Formula, Symmetry, Theory, Remark, Highest phonon wavenumber at q = 0 (without LO–TO splitting) [cm-1], expt.
NiWO4, P2/c, r2SCAN+U, without LO-TO splitting, 893, "highest zone-centre phonon = 892 cm⁻¹ (monoclinic wolframite, single crystal, 300 K, polarized Raman scattering)"
La2WO6, No. 15, r²SCAN, without LO-TO splitting, 873, -
defect chalcopyrite zinc thiogallate, -, r²SCAN, without LO-TO splitting, 366, -
SrLaScZrO6, No. 7, r²SCAN, without LO-TO splitting, 728, -
pyrochlore scandium pyrogermanate, -, r²SCAN, without LO-TO splitting, 836, -